Computed values

Q: What does r2SCAN give for cubic TiGe (F$\bar{4}$3m, cubic)?
A: The mean atomic volume is 25 A^3/atom.

In the lab, PbMgLi2 (Fm-3m) shows a volume of 19.49 Å³/atom (diffraction).
Q: What does PBE give for cubic PbMgLi$_{2}$ (Fm$\bar{3}$m, cubic)?
A: The mean atomic volume is 20 A^3/atom.

Task: estimate the PBEsol result for rhombohedral AlGaO$_{3}$ (R32, rhombohedral) (29% unlike-species pairs, R32 ordering).
Answer: mean atomic volume 9 A^3/atom

Task: estimate the r2SCAN result for orthorhombic WNb$_{2}$TaO$_{8}$ (Cmm2, orthorhombic).
Answer: mean atomic volume 12 A^3/atom

In experiments on RuO2 (P42/mnm), the volume is 10.46 Å³/atom (diffraction).
Task: estimate the vdW-DF2 result for tetragonal RuO$_{2}$ (P4$_{2}$/mnm, tetragonal).
Answer: mean atomic volume 11 A^3/atom

In experiments on unstrained NiFe (P4/mmm), the volume is 11.49 Å³/atom (diffraction).
Task: estimate the PBEsol result for tetrataenite (NiFe) (uniaxial strain ε = -3% along [110]).
Answer: mean atomic volume 11 A^3/atom

Task: estimate the PW91 result for orthorhombic ordered Si$_{0.5}$Ge$_{0.25}$Sn$_{0.25}$ (Pmm2, orthorhombic) (uniaxial strain ε = +2% along [001]).
Answer: mean atomic volume 25 A^3/atom

Q: What does PBE give for orthorhombic GeNbCSn (Pmm2, orthorhombic)?
A: The mean atomic volume is 20 A^3/atom.